When Na2CAs2 (space group I4/mmm) is calculated with SCAN0, the calculated lowest direct band-gap energy E_dir is 2.217 eV and the median energy of optical transitions is 3.860 eV. When 3R-WS2 (space group R3m) (+0.5% uniaxial strain along [1-100]) is calculated with GLLB-SC, the calculated lowest direct band-gap energy E_dir is 2.332 eV. Experiment gives unstrained WS2 (3R, R3m) a smallest direct gap of 2.06 eV (77 K, A exciton transition energy, exciton binding not added). We ran HSE06 hybrid DFT on Al₄GaPAs₄ (space group #160) (+3.38% [11̄00]/[112̄0] shear strain) and found that its calculated lowest direct band-gap energy E_dir is 2.158 eV. We ran HSE12s on Ca8Te3SeH8 (space group C2/m) and found that its calculated lowest direct band-gap energy E_dir is 1.952 eV. When Pb2CdZnSe4 (space group Pm) (at 2 GPa) is calculated with HSE06 hybrid DFT, the calculated lowest direct band-gap energy E_dir is 2.317 eV. We ran HSE06+D3(BJ) on AsS₂ (space group #12) and found that its calculated lowest direct band-gap energy E_dir is 1.748 eV. We ran evGW@r2SCAN on Si (space group #12) (ε_biax = +3.6% in the (010) plane, all other strains zero) and found that its calculated lowest direct band-gap energy E_dir is 1.720 eV. When unstrained Si (Fd-3m) is measured, the smallest direct gap is 3.5 eV (approximate value). When BeCd₂Mg₃Se₆ (space group #156) is calculated with PBEsol0, the calculated lowest direct band-gap energy E_dir is 2.859 eV. When Hg₂Mg₃STe₄ (space group #160) (uniaxial ε_[11̄00] = +3%, ε_⊥ = 0) is calculated with SCAN+rVV10, the calculated lowest direct band-gap energy E_dir is 0.319 eV. When PtSnHfSe₆ (space group #146) (pressure: 1 GPa) is calculated with DFT-LDA, the calculated lowest direct band-gap energy E_dir is 1.041 eV. When K₂Fr₄ICl₅ (space group #164) (pressure: 6 GPa) is calculated with HSEsol, the calculated lowest direct band-gap energy E_dir is 4.112 eV. When PbLa₂SrO₆ (space group #148) is calculated with HSE06 hybrid DFT, the calculated lowest direct band-gap energy E_dir is 4.516 eV and the median energy of optical transitions is 9.598 eV. When CdLaPS (space group #166) is calculated with r2SCAN meta-GGA, the calculated lowest direct band-gap energy E_dir is 1.065 eV. When HfSrTeO₆ (space group #149) is calculated with rSCAN, the calculated lowest direct band-gap energy E_dir is 3.591 eV. We ran WC on SiGeO₄ (space group #82) (+3.6% [100]/[001] shear strain) and found that its calculated lowest direct band-gap energy E_dir is 5.216 eV. When Ag₂MgSiS₂Se₂ (space group #5) is calculated with HSE06 hybrid DFT, the calculated lowest direct band-gap energy E_dir is 2.299 eV and the hole conductivity effective mass (directional harmonic mean) is 0.971 m_e. When Kr (space group Fm-3m) (at 1.5 GPa) is calculated with B3LYP, the calculated lowest direct band-gap energy E_dir is 9.007 eV. Experiment gives Kr (solid, Fm-3m) at ambient pressure a band gap of 11.7 eV (20 K, optical absorption). When Hg₄CdSeTe₄ (space group #44) (ε_biax = -3% in the (001) plane, all other strains zero) is calculated with HSE06 hybrid DFT, the calculated lowest direct band-gap energy E_dir is 0.217 eV, the E(ε) − E(0) is 18.72 meV atom⁻¹ and the average in-plane normal stress (+ tensile, − compressive) is -3.146 GPa. When AgKO₂ (space group #47) is calculated with MGGAC, the calculated lowest direct band-gap energy E_dir is 1.709 eV. We ran r2SCAN meta-GGA on cubic double perovskite NbScPb₂O₆ and found that its calculated lowest direct band-gap energy E_dir is 3.069 eV. When NbScPb2O6 (alloy, Pm-3m) is measured, the band gap is 3.2 eV (optical absorption edge). When wurtzite AlN (+3% [11̄00]/[112̄0] shear strain) is calculated with HSE06 hybrid DFT, the calculated lowest direct band-gap energy E_dir is 5.611 eV, the E(ε) − E(0) is 3.896 meV atom⁻¹ and the shear component of the stress tensor is 3.990 GPa. In the lab, unstrained AlN (P63mc) shows a band gap of 6.3 eV (direct). We ran HSE06+D3 on NaHSe (space group P4/nmm) (on the lattice of NaHS) (remark: doubtful: two programs disagree under rev-vdW-DF2) and found that its calculated lowest direct band-gap energy E_dir is 3.595 eV. When Mo₂InCsO₈ (space group #164) (uniaxially strained by +1.2% along [112̄0]) is calculated with HSE06 hybrid DFT, the calculated lowest direct band-gap energy E_dir is 5.824 eV, the E(ε) − E(0) is 0.481 meV atom⁻¹ and the uniaxial stress σ (positive in tension) is 0.706 GPa. When ZnHgCd₄S₆ (space group #156) (using the Cd₄HgZnSe₆ cell parameters) is calculated with B3LYP, the calculated lowest direct band-gap energy E_dir is 1.712 eV.